Simulation summary

PBE run on ordered Hf0.5Zr0.5Se3, freestanding sheet (remark: doubtful) finished: EA = 4.90 eV
r²SCAN+rVV10 run on WSSe (No. 8), freestanding sheet, 1 monolayer (remark: doubtful) finished: EA = 4.05 eV
r²SCAN run on GeSb2SeTe3 (R3m), sheet, 2 layers (remark: doubtful) finished: EA = 4.64 eV
PBEsol run on orthorhombic MgGeN2 (Pna21), (100) surface, 13.7 Å film finished: EA = 3.46 eV
HSEsol run on ordered HgS0.5Se0.5 (No. 156), (11-20)-oriented surface, film thickness 4.3 Å finished: EA = 4.00 eV
PBEsol run on altaite (lead(II) telluride), (001)-oriented surface, film thickness 16.1 Å finished: EA = 3.83 eV; vs measured: PbTe (Fm-3m): electron affinity = 4.6 eV (photoemission)
LDA run on SnGeTe2 (P4/mmm), (110) surface, 6.1 Å film finished: EA = 3.81 eV
PBEsol run on SnGeSeTe (No. 8), (010)-oriented surface, film thickness 6.3 Å finished: EA = 4.18 eV